Computed values

Crystal & Symmetry & Case & measured & Method & Modulus of rigidity [GPa] & Modulus of elasticity in tension [GPa] \\
\hline
monoclinic CuYS2 & P2_1/c, no. 14 & - & - & r²SCAN & 45 & 116 \\
CaPbF4 & I41/amd & - & - & r²SCAN & 31 & 83 \\
tetragonal AuRbO & I4/mmm, no. 139 & - & - & r²SCAN & 13 & 34 \\
orthorhombic AgMgBa & Pnma, no. 62 & - & - & GGA-PBE & 9 & 25 \\
tetragonal SnBaTl2Te4 & I-42m, no. 121 & - & - & r²SCAN+rVV10 & 8 & 21.6 \\
cubic NbCsN2 & Fd-3m, no. 227 & - & - & r²SCAN & 34 & 91 \\
MoH & P63/mmc & - & - & r²SCAN & 153 & 388 \\
monoclinic Mg2ScO5B & P2/m, no. 10 & - & - & r²SCAN & 90 & 228 \\
tetragonal VZrSi & P4/nmm, no. 129 & - & - & r²SCAN & 78.2 & 202 \\
KAu2 & Fd-3m & - & - & r²SCAN & 19 & 53 \\
Ti3AlC & Pm-3m & - & shear modulus 83.4 GPa (powder), Young's modulus 208.9 GPa (powder) & GGA-PBE & 102 & 250 \\
tetragonal Au2Ti & I4/mmm, no. 139 & NM calculation & - & r²SCAN & 40 & 110 \\
orthorhombic BaCO3 & Pmmn, no. 59 & - & - & r²SCAN+rVV10 & 33 & 86 \\
monoclinic TiFe2O5 & C2/c, no. 15 & - & - & r²SCAN & 86 & 225 \\
triclinic TiPO3F3 & P-1, no. 2 & - & - & r²SCAN+rVV10 & 25 & 61 \\
Pa2O5 & P63/mmc & no spin & - & r²SCAN+U & 69.5 & 187 \\
cubic Al3Os4Re & Im-3m, no. 229 & - & - & r²SCAN & 143 & 369 \\
CuPt-ordered InAs0.5P0.5 & R3m, no. 160 & - & - & r²SCAN+rVV10 & 31 & 80 \\
cubic ReTa & Fd-3m, no. 227 & - & - & GGA-PBE & 122 & 319 \\
cubic FeNb & Pm-3m, no. 221 & - & - & r²SCAN & 61 & 163 \\
tetragonal Ni4HfSi2 & P4_2/mnm, no. 136 & NM calculation & - & r²SCAN & 89 & 234 \\
SrPtCd2 & Cmcm & - & - & r²SCAN & 22 & 59 \\
KZn4P3 & R-3m & - & - & r²SCAN & 36 & 89 \\
cubic Pd2MgEu & Fm-3m, no. 225 & - & - & GGA-PBE & 7 & 21 \\